DFT results

Compound & Symmetry & Case & Theory & Remark & Result & experiment \\
\hline
SiH & P-3m1 & -3% biaxial strain in the (0001) plane & r2SCAN+D3(BJ) & - & strain energy 14.41 meV/atom; average in-plane stress (σxx + σyy)/2 (tensile > 0) -4.871 GPa & - \\
indium aluminum nitride InAlN2 & P3m1 & - & DFT-LDA & - & bulk elastic modulus 172 GPa & - \\
ReNiAs & F-43m & - & MACE-MPA-0 (machine-learned potential) & - & lowest optical-branch frequency at the BZ center (negative for an imaginary mode) 75.66 cm⁻¹ & - \\
nickel chromate & Cmcm & +1.6% biaxial strain in the (001) plane & GGA-PBE & - & total magnetic moment per atom 0.33 μB per atom & - \\
titanium molybdenum germanide TiMoGe2 & P-6m2 & +2.4% biaxial strain in the (0001) plane, other dimensions held & PBEsol+SOC & - & DOS within ~0.2 eV of EF 0.684 states/eV per atom; average band velocity magnitude at EF 3.311 10⁵ m/s & - \\
PbZrO3 & Amm2 & -2.4% uniaxial strain along [100] & PET-OMAD-S+D3(BJ) (machine-learned potential) & - & strain energy 5.241 meV/atom; uniaxial stress σ (positive in tension) -4.867 GPa & - \\
manganese selenide & Pmc2_1 & - & DFT-LDA & - & maximum site-projected spin moment 3.737 μB & - \\
vanadium nickel telluride VNi3Te8 & - & two-dimensional crystal, +2.25% biaxial strain in its plane & DFT-LDA & - & workfunction 4.79 eV & - \\
Zn2SSe & P-4m2 & - & Stillinger-Weber (force field) & - & bulk elastic modulus 84 GPa & - \\
cadmium tin oxide CdSnO2 & P4mm & on the lattice of MgSnO2 & PBE+D3(BJ) & - & mean NN distance 2.187 Å; average nearest-neighbor distance at the 4-coordinate Cd site 2.231 Å & - \\
rock-salt cadmium telluride & - & - & GGA-PBE & - & cell volume per atom 28.7 Å3/atom & CdTe (F-43m): volume = 34.01 Å³/atom (diffraction) \\
HfTiTa2Nb2C6 & P3m1 & -1.2% uniaxial strain along [0001] & DFT-LDA & - & cell volume per atom 10.7 Å3/atom & - \\
Ge3Si & P-6m2 & +2% uniaxial strain along [0001] & DFT-LDA & - & strain energy 4.457 meV/atom; uniaxial stress σ (positive in tension) 3.243 GPa & - \\
iron cobalt boride FeCoB2 & I-4m2 & +0.5% uniaxial strain along [100] & PET-OMat-S (machine-learned potential) & - & cell volume per atom 7.9 Å3/atom & - \\
4H-germanium & - & - & PET-MAD-S 1.6 (machine-learned potential) & - & bulk elastic modulus 60 GPa & Ge (diamond, Fd-3m): bulk modulus = 75 GPa (300 K) \\
hafnium trisulfide & - & two-dimensional crystal, +1.6% biaxial strain in its plane & GGA-PBE & - & electron affinity 4.88 eV & - \\
Al5P3As2 & I-4m2 & - & GGA-PBEsol & - & static dielectric constant 11.0 & - \\
Ba2BiNbO6 & Pmm2 & - & revTPSS & doubtful & hole eff. mass (directional harmonic avg.) 1.001 mₑ & - \\
Ca2TiVO6 & P4/mmm & - & GGA-PBE & - & near-EF spin polarization 44.87 % & - \\
LaScB2O6 & R-3 & +1.5% uniaxial strain along [11-20], other dimensions held & GGA-PBEsol & - & calculated band gap Eg 4.64 eV & - \\
intermetallic Zr3Ga2 & P4/mbm & +1.5% shear strain between [100] and [001] & PET-OMat-S (machine-learned potential) & - & strain energy 1.213 meV/atom; shear stress σs 1.294 GPa & - \\
Ga2SeS & P63mc & +0.75% biaxial strain in the (0001) plane & PBE+D3(BJ) & doubtful & relative permittivity εr (electronic contribution, averaged over directions) 7.209; n∞ (orientational average) 2.685 & unstrained Ga2SeS (alloy, P63/mmc): electronic permittivity = 6.21 (single-oscillator fit of optical refractive index) \\
wurtzite gallium arsenide & - & +6.75% shear strain between [11-20] and [1-100] & GGA-PBE & - & calculated min. direct gap 0.248 eV & unstrained GaAs (F-43m): band gap = 1.43 eV (bulk) \\
Hf3TiO8 & I-42m & - & GGA-PBEsol & - & cell volume per atom 10.8 Å3/atom & - \\
Zr2SSe2Te & P3m1 & on the lattice of Mo2SSe2Te & r2SCAN+D3(BJ) & - & mean NN distance 2.621 Å; average nearest-neighbor distance at the 6-coordinate Zr site 2.661 Å & - \\
Zn2SeTe & P3m1 & +1.5% biaxial strain in the (11-20) plane, other dimensions held & GGA-PBE & - & mean NN distance 2.561 Å; shortest Te nearest-neighbour distance 2.648 Å; longest Te–neighbour distance in the first coordination sphere 2.711 Å & - \\
cobalt(II,III) oxide & Fd-3m & at 8 GPa & GGA-PBEsol & - & total magnetic moment per atom 0.43 μB per atom & - \\
cadmium zinc oxide CdZn3O4 & Cm & +2.25% biaxial strain in the (001) plane, other dimensions held & GGA-PBE & - & mean NN distance 2.057 Å; shortest Zn nearest-neighbour distance 2.009 Å; longest Zn–neighbour distance in the first coordination sphere 2.097 Å & - \\
AgInAsCl & I212121 & -1% biaxial strain in the (001) plane & GGA-PBE & doubtful: the gap is so narrow that the bands may be crossed or inverted & calculated min. direct gap 0.368 eV & - \\
cobalt palladium germanide CoPdGe & P4/nmm & - & GGA-PBEsol & - & cell volume per atom 13.2 Å3/atom & - \\
scandium gallium aluminum nitride Sc4GaAl3N8 & Pm & -2% uniaxial strain along [100] & GGA-PBEsol & - & longest Al–neighbour distance in the first coordination sphere 2.175 Å; mean transverse normal strain 0.441 % & - \\
potassium manganese aluminum fluoride KMnAlF6 & Imma & - & PBE+U & - & cell volume per atom 15.0 Å3/atom & - \\